Computed values

crystal, space group, theory, r2SCAN band gap without spin-orbit coupling [eV], measured
C₆F₂N₁₀O₁₀, "P2₁/c, monoclinic", r2SCAN meta-GGA, 2.54, -
C₁₁H₂₀PPd, "P1̄, triclinic", r2SCAN meta-GGA, 2.42, -
C₁₀H₄Cl₅NO₂S, "P1̄, triclinic", r2SCAN meta-GGA, 2.34, -
C11H18Cl3N3O3, Pc, r2SCAN meta-GGA, 4.58, -
Tl2PbO4, Fd-3m, r2SCAN meta-GGA, 1.53, -
Ba2NiH6, Cmce, r2SCAN meta-GGA, 1.30, -
SrMgNiH4, P213, r2SCAN meta-GGA, 2.11, -
CaGa2Te4, I-4, r2SCAN meta-GGA, 1.86, -
C₅H₃Ag₂N₂O₅V, "P1̄, triclinic", r2SCAN meta-GGA, 1.73, -
BaCo2O4, Pmmn, r2SCAN meta-GGA, 1.68, -
La2Se3, P-3m1, r2SCAN meta-GGA, 2.16, La2Se3 (I-43d): band gap 2.3 eV
RbKNaCl3, P21/m, r2SCAN meta-GGA, 5.34, -
RbTaSiS5, P-1, r2SCAN meta-GGA, 1.12, -
BeH₄Mg, "I4₁/amd, tetragonal", r2SCAN meta-GGA, 4.58, -
La3AgO6, P2/m, r2SCAN meta-GGA, 1.42, -
Cl₁₂NP₂Ta, "C2/c, monoclinic", r2SCAN meta-GGA, 3.30, -
AgCl₈CsGa₂, "P3̄, trigonal", r2SCAN meta-GGA, 3.61, -
O₁₄P₂Pb₂Te₂Zn₃, "P2₁/c, monoclinic", r2SCAN meta-GGA, 3.40, -
C₂₈H₃₄N₄O₂, "P1̄, triclinic", r2SCAN meta-GGA, 1.87, -
BaGaLiSb₂, "I4̄m2, tetragonal", r2SCAN meta-GGA, 0.17, -
LiPaSe₄Tl₂, "P2/m, monoclinic", r2SCAN meta-GGA, 0.88, -
C₁₆H₁₇ClO₄, "P1̄, triclinic", r2SCAN meta-GGA, 3.68, -
MgO₅SnSr₂, "Cmc2₁, orthorhombic", r2SCAN meta-GGA, 2.81, -
LiAg2CuCl4, Pmn21, r2SCAN meta-GGA, 1.35, -
AuScSrTe₃, "Cmcm, orthorhombic", r2SCAN meta-GGA, 0.54, -
B₃Cd₅ClO₉, "Cm, monoclinic", r2SCAN meta-GGA, 2.44, -
beta-NaFeO2-type LGSe, -, r2SCAN meta-GGA, 2.73, "band gap 3.66 eV (at 80 K, from the optical absorption edge, on a single crystal)"
F₅HNa₆, "C2/m, monoclinic", r2SCAN meta-GGA, 6.00, -
BiFSr₂, "Cmce, orthorhombic", r2SCAN meta-GGA, 0.76, -
Li₂Na₂S₄Ti, "I4̄2m, tetragonal", r2SCAN meta-GGA, 2.96, -
BaF₈Sc₂, "C2, monoclinic", r2SCAN meta-GGA, 7.08, -
Cu₂S₂Se₂SnZn, "Fmm2, orthorhombic", r2SCAN meta-GGA, 0.14, -